With G0W0@r2SCAN, we obtain for Ra2Ti3Nb4O18 in P21/c a minimum over k of Ec(k) − Ev(k) in r2SCAN-based G0W0 of 4.58 eV and an energy difference between the lowest direct and fundamental quasiparticle gaps (G₀W₀, r²SCAN starting point) of 0.06 eV.

With G0W0@r2SCAN, we obtain for NaPH₂ in #15 (start: r²SCAN) a minimum over k of Ec(k) − Ev(k) in r2SCAN-based G0W0 of 4.27 eV and an energy difference between the lowest direct and fundamental quasiparticle gaps (G₀W₀, r²SCAN starting point) of 0.12 eV.

With G0W0@r2SCAN, we obtain for Cd3BeS4 in I-42m (start: r²SCAN) a minimum over k of Ec(k) − Ev(k) in r2SCAN-based G0W0 of 3.17 eV and an energy difference between the lowest direct and fundamental quasiparticle gaps (G₀W₀, r²SCAN starting point) of 0.00 eV.

Calculations on Cd4Te3Se in P-43m (start: r²SCAN) with G0W0@r2SCAN yield a minimum over k of Ec(k) − Ev(k) in r2SCAN-based G0W0 of 1.62 eV and an energy difference between the lowest direct and fundamental quasiparticle gaps (G₀W₀, r²SCAN starting point) of 0.00 eV.

Calculations on W₂BaO₆ in #12 (start: r²SCAN) with G0W0@r2SCAN yield a minimum over k of Ec(k) − Ev(k) in r2SCAN-based G0W0 of 3.06 eV and an energy difference between the lowest direct and fundamental quasiparticle gaps (G₀W₀, r²SCAN starting point) of 0.14 eV.

Calculations on beta-TiAl₂O₅ in #63 with G0W0@r2SCAN yield a minimum over k of Ec(k) − Ev(k) in r2SCAN-based G0W0 of 5.97 eV and an energy difference between the lowest direct and fundamental quasiparticle gaps (G₀W₀, r²SCAN starting point) of 0.23 eV.

With G0W0@r2SCAN, we obtain for chalcopyrite CdGeP2 in I-42d (start: r²SCAN) a minimum over k of Ec(k) − Ev(k) in r2SCAN-based G0W0 of 1.65 eV and an energy difference between the lowest direct and fundamental quasiparticle gaps (G₀W₀, r²SCAN starting point) of 0.00 eV. As measured, it has a band gap of 1.72 eV.

Calculations on bismuthinite (Bi2S3) in Pnma (start: r²SCAN) with G0W0@r2SCAN yield a minimum over k of Ec(k) − Ev(k) in r2SCAN-based G0W0 of 2.01 eV and an energy difference between the lowest direct and fundamental quasiparticle gaps (G₀W₀, r²SCAN starting point) of 0.04 eV. Measurements on Bi2S3 (Pnma) find a smallest direct gap of 1.7 eV (electrodeposited film).

With G0W0@r2SCAN, we obtain for Mg3TeO6 in R-3 (start: r²SCAN) a minimum over k of Ec(k) − Ev(k) in r2SCAN-based G0W0 of 6.73 eV and an energy difference between the lowest direct and fundamental quasiparticle gaps (G₀W₀, r²SCAN starting point) of 0.25 eV.

Calculations on 2H delafossite AlAuO₂ (start: r²SCAN) with G0W0@r2SCAN yield a minimum over k of Ec(k) − Ev(k) in r2SCAN-based G0W0 of 2.83 eV and an energy difference between the lowest direct and fundamental quasiparticle gaps (G₀W₀, r²SCAN starting point) of 0.97 eV.

With G0W0@r2SCAN, we obtain for AgMgGaSe3 in Cm (start: r²SCAN) a minimum over k of Ec(k) − Ev(k) in r2SCAN-based G0W0 of 1.65 eV and an energy difference between the lowest direct and fundamental quasiparticle gaps (G₀W₀, r²SCAN starting point) of 0.06 eV.

With G0W0@r2SCAN, we obtain for Al2Si2O7 in C2/c (start: r²SCAN) a minimum over k of Ec(k) − Ev(k) in r2SCAN-based G0W0 of 8.88 eV and an energy difference between the lowest direct and fundamental quasiparticle gaps (G₀W₀, r²SCAN starting point) of 0.00 eV.

Calculations on Al₂InN₃ in #36 (start: r²SCAN) with G0W0@r2SCAN yield a minimum over k of Ec(k) − Ev(k) in r2SCAN-based G0W0 of 3.96 eV and an energy difference between the lowest direct and fundamental quasiparticle gaps (G₀W₀, r²SCAN starting point) of 0.00 eV.

With G0W0@r2SCAN, we obtain for AlAgSeS in #9 (start: r²SCAN) a minimum over k of Ec(k) − Ev(k) in r2SCAN-based G0W0 of 2.99 eV and an energy difference between the lowest direct and fundamental quasiparticle gaps (G₀W₀, r²SCAN starting point) of 0.00 eV.

With G0W0@r2SCAN, we obtain for γ-Mg₂GeO₄ (start: r²SCAN) a minimum over k of Ec(k) − Ev(k) in r2SCAN-based G0W0 of 6.56 eV and an energy difference between the lowest direct and fundamental quasiparticle gaps (G₀W₀, r²SCAN starting point) of 0.00 eV. As measured, Mg2GeO4 (spinel, Fd-3m) has an optical gap of 5.1 eV (film, spectroscopic ellipsometry).

With G0W0@r2SCAN, we obtain for rh-In₂O₃ (start: r²SCAN) a minimum over k of Ec(k) − Ev(k) in r2SCAN-based G0W0 of 3.12 eV and an energy difference between the lowest direct and fundamental quasiparticle gaps (G₀W₀, r²SCAN starting point) of 0.04 eV. Measurements on In2O3 (Ia-3) find a band gap of 2.7 eV.

Calculations on Mg₂SiSe₄ in #62 (start: r²SCAN) with G0W0@r2SCAN yield a minimum over k of Ec(k) − Ev(k) in r2SCAN-based G0W0 of 3.85 eV and an energy difference between the lowest direct and fundamental quasiparticle gaps (G₀W₀, r²SCAN starting point) of 0.00 eV.

With G0W0@r2SCAN, we obtain for P₄S₄ in #14 (start: r²SCAN) a minimum over k of Ec(k) − Ev(k) in r2SCAN-based G0W0 of 3.36 eV and an energy difference between the lowest direct and fundamental quasiparticle gaps (G₀W₀, r²SCAN starting point) of 0.16 eV.

With G0W0@r2SCAN, we obtain for Tb₂Te₃ in #70 (start: r²SCAN) (remark: 4f levels left out) a minimum over k of Ec(k) − Ev(k) in r2SCAN-based G0W0 of 1.61 eV and an energy difference between the lowest direct and fundamental quasiparticle gaps (G₀W₀, r²SCAN starting point) of 0.00 eV.

With G0W0@r2SCAN, we obtain for ordered Ga₀.₂₅Al₀.₇₅N in #6 (start: r²SCAN) a minimum over k of Ec(k) − Ev(k) in r2SCAN-based G0W0 of 5.56 eV and an energy difference between the lowest direct and fundamental quasiparticle gaps (G₀W₀, r²SCAN starting point) of 0.00 eV. In experiments on Ga0.25Al0.75N (alloy, wurtzite, P63mc), the band gap is 5.25 eV (film, 300 K, deep-UV photoluminescence).

Calculations on cadmoindite (In₂CdS₄) (start: r²SCAN) with G0W0@r2SCAN yield a minimum over k of Ec(k) − Ev(k) in r2SCAN-based G0W0 of 2.48 eV and an energy difference between the lowest direct and fundamental quasiparticle gaps (G₀W₀, r²SCAN starting point) of 0.14 eV. In the lab, it shows a smallest direct gap of 2.5 eV (300 K, reflectivity).

With G0W0@r2SCAN, we obtain for In₃AsSe₃ in #8 (start: r²SCAN) a minimum over k of Ec(k) − Ev(k) in r2SCAN-based G0W0 of 1.12 eV and an energy difference between the lowest direct and fundamental quasiparticle gaps (G₀W₀, r²SCAN starting point) of 0.00 eV.

Calculations on BaRbPS₄ in #62 (start: r²SCAN) with G0W0@r2SCAN yield a minimum over k of Ec(k) − Ev(k) in r2SCAN-based G0W0 of 4.60 eV and an energy difference between the lowest direct and fundamental quasiparticle gaps (G₀W₀, r²SCAN starting point) of 0.00 eV.

Calculations on ZrYO₃ in #5 (start: r²SCAN) with G0W0@r2SCAN yield a minimum over k of Ec(k) − Ev(k) in r2SCAN-based G0W0 of 1.50 eV and an energy difference between the lowest direct and fundamental quasiparticle gaps (G₀W₀, r²SCAN starting point) of 0.03 eV.

Calculations on SiO₂ in #72 (start: r²SCAN) with G0W0@r2SCAN yield a minimum over k of Ec(k) − Ev(k) in r2SCAN-based G0W0 of 9.80 eV and an energy difference between the lowest direct and fundamental quasiparticle gaps (G₀W₀, r²SCAN starting point) of 0.20 eV. Measurements on SiO2 (P42/mnm) find an optical gap of 8.75 eV (single crystal, 290 K, optical absorption threshold).

Calculations on 6H-SiC (start: r²SCAN) with G0W0@r2SCAN yield a minimum over k of Ec(k) − Ev(k) in r2SCAN-based G0W0 of 4.46 eV. In experiments on SiC (3C, F-43m), the smallest direct gap is 6.0 eV (298 K).

Calculations on BiYCaSe₄ in #10 (start: r²SCAN) with G0W0@r2SCAN yield a minimum over k of Ec(k) − Ev(k) in r2SCAN-based G0W0 of 2.48 eV and an energy difference between the lowest direct and fundamental quasiparticle gaps (G₀W₀, r²SCAN starting point) of 0.31 eV.

Calculations on Zn₂MgTe₃ in #9 (start: r²SCAN) with G0W0@r2SCAN yield a minimum over k of Ec(k) − Ev(k) in r2SCAN-based G0W0 of 2.93 eV and an energy difference between the lowest direct and fundamental quasiparticle gaps (G₀W₀, r²SCAN starting point) of 0.00 eV.

With G0W0@r2SCAN, we obtain for Ga₂TeSe₂ in #109 (start: r²SCAN) a minimum over k of Ec(k) − Ev(k) in r2SCAN-based G0W0 of 3.12 eV and an energy difference between the lowest direct and fundamental quasiparticle gaps (G₀W₀, r²SCAN starting point) of 0.14 eV.

With G0W0@r2SCAN, we obtain for CaSnO3 in Pnma (start: r²SCAN) a minimum over k of Ec(k) − Ev(k) in r2SCAN-based G0W0 of 4.88 eV and an energy difference between the lowest direct and fundamental quasiparticle gaps (G₀W₀, r²SCAN starting point) of 0.11 eV.

With G0W0@r2SCAN, we obtain for CdMg₂Se₃ in #9 (start: r²SCAN) a minimum over k of Ec(k) − Ev(k) in r2SCAN-based G0W0 of 3.55 eV and an energy difference between the lowest direct and fundamental quasiparticle gaps (G₀W₀, r²SCAN starting point) of 0.00 eV.

With G0W0@r2SCAN, we obtain for A-type Nd₂O₃ (start: r²SCAN) (remark: 4f levels left out) a minimum over k of Ec(k) − Ev(k) in r2SCAN-based G0W0 of 6.21 eV and an energy difference between the lowest direct and fundamental quasiparticle gaps (G₀W₀, r²SCAN starting point) of 0.42 eV. As measured, Nd2O3 (C-form, Ia-3) has an optical gap of 4.0 eV (film, 298 K, UV absorption edge).